Calculated properties

DFT-PBE gives PbLi₂Sn (space group Fm3̄m, No. 225) a mean atomic volume of 21.6 A^3/atom. revPBE predicts that fcc Ag has a mean atomic volume of 18.4 A^3/atom. As measured, it has a volume of 17.05 Å³/atom (293 K, diffraction). optB88-vdW predicts that TaWS₄ (space group P6̄m2, No. 187) (-0.8% uniaxial strain along [11-20]) has a mean atomic volume of 18.8 A^3/atom. DFT (LDA) predicts that Li₂TaNbO₆ (space group R3, No. 146) (R3 order with 60% unlike pairs) has a mean atomic volume of 10.8 A^3/atom.